orthorhombic silver copper sulfide [Cmcm, orthorhombic], (010) surface plane, slab thickness = 10.3 Å; PBE; mean distance to the nearest neighbour 2.288 Å; distance between the film's outermost nuclei 9.356 Å; shortest distance between two atoms 2.142 Å
hexagonal CSi₅ [P6̄m2, hexagonal], As_{Si} center (site 5 of 5), 1-in-30 replacement; r2SCAN; lattice constant a 3.592 Å; lattice constant c 18.02 Å; mean distance from the doped site to its 4 nearest neighbours 2.353 Å; change in volume per atom 0.611 %
zirconium mononitride, (101̄0)-oriented slab, roughly 11 angstroms thick; PBEsol; work function 4.03 eV
Ga4Al4P3As5 [Pm], S substituting for P (next to 2 Al and 2 Ga), 1 in 6; r2SCAN; calculated widest gap near the Fermi level 1.051 eV; calculated gap between filled and empty levels 0.000 eV
monoclinic ordered InSe₀.₆₂₅S₀.₃₇₅ [Cm, monoclinic], isolated sheet, 2L; PBE+D3(BJ); mean distance to the nearest neighbour 2.586 Å; height between the outermost atoms 13.72 Å; mean spacing of the layers 8.251 Å
cubic SrTiO3 [Pm-3m]; PBEsol; mean electronic relative permittivity 6.353; long-wavelength refractive index (mean over directions) 2.521; birefringence (extraordinary less ordinary index) 0.000 [experiment: electronic permittivity = 5.1 (cubic perovskite, single crystal, ellipsometry), refractive index = 2.41 (cubic, 298 K); SrTiO3 (phase not stated): size of the birefringence = 0.0024 (single crystal, fully 18O-substituted, approximate low-temperature maximum, under 1.40 kV/cm along [110], rotating analyzer)]
monoclinic InGa₂Al₃N₆ [Cm, monoclinic]; PBEsol; lattice constant a 11.78 Å; lattice constant b 3.196 Å; lattice constant c 7.611 Å
monoclinic YScCl₂ [P2/m, monoclinic]; LDA (remark: doubtful: it includes the strain energy of another functional's geometry); formation energy -1.68 eV/atom